At the DFT-PBEsol level, a Cu_Pd center in CaPdAl6 (P4/mmm, #123) (1 out of 4) shows a density of states N(E) averaged over approximately E_F ± 0.4 eV of 0.280 states/eV per atom.
According to HSE06+D3(BJ), a 2D sheet of 4Hb-TaS2 (3-layer slab) has a work function φ of 5.13 eV. In the lab, TaS2 (P-3m1) shows a work function of 5.2 eV.
According to mBEEF, a (10-10) film of Sc3NiAl3Si2 (about 11 Å thick (on the ordered crystal's own axes)) has a work function φ of 3.57 eV.
At the MACE-MPA-0 (machine-learned potential) level, a 2D sheet of DySBr (Pmmn, #59) (1 ML) (remark: doubtful: it includes the strain energy of another functional's geometry) shows a ΔH_f of -2.13 eV atom⁻¹.
According to DFT-PBEsol, a Lu_Mo center in powellite (CaMoO4) (Lu doping level: 25%) has a total spin magnetic moment of the cell of 3 μ_B and a largest local magnetic moment (spin contribution) of 0.488 μ_B.
At the SevenNet-0 (machine-learned potential) level, a Zr_Ti center in δ′-Ti2N (I41/amd, #141) (1 out of 20) shows a substitutional energy of 0.70 eV.
According to HSEsol, the (1 0 0) face of Sc6CN2 (C2/m, #12) (film thickness 20.6 Å) has a work function φ of 2.55 eV.
At the optB88-vdW level, NiSe2O5 (C2/c, #15) shows a calculated widest gap in the density of states around E_F of 1.254 eV and a calculated HOMO-LUMO energy gap ΔE_HL of 1.254 eV.
At the DFT-PBEsol level, the (100) surface of SrFe2NAs (Cmcm) (3.9 Å film) shows an average nearest-neighbor distance ⟨d_NN⟩ of 1.996 Å, a height difference between the highest and lowest nuclei in the film of 2.481 Å and a closest atom–atom distance of 1.676 Å.
At the DFT-r2SCAN level, PbSnSSe (P21/m, #11) shows an a-axis length of 7.415 Å, a b of 4.248 Å and a lattice parameter c of 7.481 Å.
At the DFT-PBEsol level, La5YIn6 (Immm, #71) (remark: without LO-TO splitting) shows a highest optical phonon frequency at Γ of 152 cm⁻¹.
At the DFT-PBEsol level, NpN (Fm-3m, #225) shows an a-axis length of 4.794 Å. Measurements on NpN (Fm-3m) find a = 4.898 Å.
At the DFT-r2SCAN level, a Ni_Co^0 center in Rb2CoNi2S4 (Fmmm, #69) (36-atom simulation cell) shows a total spin magnetic moment of the cell of 3 μ_B and a largest local magnetic moment (spin contribution) of 1.069 μ_B.
According to DFT-HSE06, the (1 1 0) face of LaYCu2 (Fm-3m, #225) (film thickness 9.9 Å) has a work function φ of 2.94 eV.
At the DFT-PBEsol level, ScFeGe (I4/mmm, #139) shows an a-axis length of 3.875 Å and a lattice parameter c of 12.49 Å.
According to DFT-PBEsol, a V_Ti^0 center in Zr4TiNbN6 (P3m1, #156) (pure-element reservoirs, 48-atom supercell) has an E_f of 3.32 eV.